According to PBEsol, monoclinic ordered Al$_{0.75}$Ga$_{0.25}$P [Cm] (+3.6% uniaxial strain along [010]) has a mean atomic volume of 21 Å3/atom.
According to r²SCAN, monoclinic Mg$_{5}$ZnO$_{6}$ [C2/m] (remark: doubtful: it includes the strain energy of another functional's geometry) has a heat of formation of -2.8 eV per atom.
At the WC level, CdSnO3 [C2/m] shows a calculated direct gap E$_{g}$,dir of 0.756 eV. In the lab, CdSnO3 (Pnma) shows a band gap of 3.0 eV (powder).
At the PBE level, tetragonal Na$_{2}$CaOF$_{2}$ [P4/mmm] (+1% biaxial strain in the (001) plane, other dimensions held) shows an E$_{strain}$ of 1.058 meV per atom and a mean in-plane stress σ$_{∥}$ (positive = tensile) of 0.941 GPa.
According to HSE06, hexagonal PbS [P6$_{3}$mc] has a calculated bandgap energy of 0.6 eV. In the lab, PbS (Fm-3m) shows a band gap of 0.41 eV (bulk).
According to PBE+U, cubic Gd$_{4}$IrIn [F$\bar{4}$3m] has a net spin moment of 4.9 Bohr magnetons per atom.
According to MACE-MPA-0 (machine-learned potential), tetragonal TaTe$_{4}$ [P4/mcc] has a mean atomic volume of 30 Å3/atom. When TaTe4 (P4cc) is measured, the volume is 28.89 Å³/atom (diffraction).
According to rev-vdW-DF2, Sn3Ge5Se7Te [Pm] has a minimum distance from Se to its nearest neighbors of 2.554 angstrom and a maximum distance from Se to its first-shell neighbors of 2.824 angstrom.
At the r²SCAN level, SbFeO2F2 [C2/c] (-1% biaxial strain in the (100) plane) shows a lattice parameter a of 11.91 angstrom, a b-axis lattice constant of 4.928 angstrom, a c-axis lattice parameter of 5.435 angstrom, a ρ of 5.314 g/cm3, a nearest-neighbor distance averaged over all atoms of 1.963 angstrom and a minimum distance from F to its nearest neighbors of 1.968 angstrom. When SbFeO2F2 (C2/c) is measured, a = 11.913, b = 4.96, c = 5.5 Å (single crystal, 293 K, single-crystal X-ray diffraction, on the paper's own axes).
According to PBE, trigonal Cu$_{2}$RhPt [P3m1] has a heat of formation of 0.0 eV per atom.
At the PBE+D3(BJ) level, Zn₃SSeTe [P3m1] shows a mean atomic volume of 23 Å3/atom.
According to SevenNet-0 (machine-learned potential), kesterite Ag$_{2}$ZnSnS$_{4}$ has a compression modulus of 51 GPa.
According to LDA, hexagonal HfNbN$_{2}$ [P$\bar{6}$m2] has an average DOS within approximately ±0.2 eV of the Fermi level of 0.338 states/eV per atom and an average v$_{F}$ of 4.702 10⁵ m/s.
At the PBEsol+D3(BJ) level, rhombohedral TlAlPAs [R3m] (remark: without LO-TO splitting) shows a maximum zone-center phonon frequency (no LO-TO splitting) of 425 cm-1.
According to PBEsol, rhombohedral Fe$_{3}$Co$_{2}$Pd$_{2}$ [R3m] (-3.6% uniaxial strain along [0001]) has an average DOS within approximately ±0.2 eV of the Fermi level of 1.099 states/eV per atom, a spin polarization near the Fermi level of -69.60 % and a largest single-site spin moment (m$_{max}$) of 2.709 μ_B.
At the LDA level, tetragonal SnS$_{2}$ [I$\bar{4}$2d] (-4.5% biaxial strain in the (100) plane, other dimensions held) shows a nearest-neighbor distance averaged over all atoms of 2.380 angstrom, a minimum distance from S to its nearest neighbors of 2.380 angstrom and a maximum distance from S to its first-shell neighbors of 2.380 angstrom.
At the PBE+D3(BJ) level, orthorhombic NbWMo$_{2}$S$_{8}$ [Pmm2] (-3% uniaxial strain along [100]) shows a maximum distance from Nb to its first-shell neighbors of 2.456 angstrom and a ⟨ε$_{⊥}$⟩ of 0.491 %.
At the PBEsol level, RuO2 [I41/amd] shows a mean atomic volume of 12 Å3/atom. In the lab, RuO2 (P42/mnm) shows a volume of 10.45 Å³/atom (diffraction).
According to PBEsol, tetragonal Li$_{2}$CrFeO$_{4}$ [I$\bar{4}$m2] (remark: doubtful: it includes the strain energy of another functional's geometry) has a heat of formation of -1.9 eV per atom.
At the r²SCAN level, tetragonal SnWO$_{5}$ [I4mm] (remark: doubtful: it includes the strain energy of another functional's geometry) shows a heat of formation of -1.8 eV per atom.
At the PBE level, trigonal ordered ZnS$_{0.5}$Se$_{0.5}$ [P3m1] shows a calculated bandgap energy of 1.5 eV.
At the SevenNet-0 (machine-learned potential) level, rhombohedral CaZnFe$_{4}$O$_{8}$ [R3m] (-4.5% uniaxial strain along [1-100]) shows an E$_{strain}$ of 11.70 meV per atom and a uniaxial stress (+ tensile, − compressive) of -6.908 GPa.
According to PBEsol, Cd6S5Se [P3m1] has a heat of formation of -0.6 eV per atom.
At the CHGNet 0.3.0 (machine-learned potential) level, orthorhombic Al$_{3}$PN$_{2}$ [Cmc2$_{1}$] (-4.5% uniaxial strain along [001]) shows an E$_{strain}$ of 8.772 meV per atom and a uniaxial stress (+ tensile, − compressive) of -4.403 GPa.
At the PBE level, orthorhombic ordered Hf$_{0.25}$Zr$_{0.25}$Ti$_{0.5}$Si [Pmmm] shows an average DOS within approximately ±0.2 eV of the Fermi level of 0.550 states/eV per atom.
At the LDA level, trigonal Mg$_{2}$HgZn$_{3}$Te$_{6}$ [P3m1] (remark: doubtful: it includes the strain energy of another functional's geometry) shows a heat of formation of -0.5 eV per atom.
At the r²SCAN level, triclinic Na$_{4}$CuPdF$_{8}$ [P$\bar{1}$] (+1.6% biaxial strain in the (100) plane, other dimensions held) shows a largest single-site spin moment (m$_{max}$) of 0.763 μ_B.
According to PET-OMat-S+D3(BJ) (machine-learned potential), orthorhombic Ta$_{2}$O$_{5}$ [Cmmm] (+1% biaxial strain in the (100) plane) has a mean atomic volume of 14 Å3/atom. In the lab, unstrained Ta2O5 (Pmmm) shows a volume of 12.73 Å³/atom (diffraction).
At the PBE level, GeSiO4 [Fmmm] (on the lattice of SnSiO4) shows a calculated direct gap E$_{g}$,dir of 1.381 eV.
At the PBE level, monoclinic SnGe$_{2}$N$_{4}$ [Pm] (-2.25% uniaxial strain along [100]) shows a lattice parameter a of 8.083 angstrom, a b-axis lattice constant of 3.231 angstrom, a c-axis lattice parameter of 8.348 angstrom, a ρ of 5.486 g/cm3, a nearest-neighbor distance averaged over all atoms of 1.892 angstrom and a minimum distance from Sn to its nearest neighbors of 1.991 angstrom.
According to vdW-DF-cx, a two-dimensional structure of GaSBr (+1% biaxial strain in its plane) has a CBM depth below vacuum of 4.8 eV.
At the SCAN level, Ca2HfO4 [Pbam] shows a conduction-band effective mass of 0.66 m_e.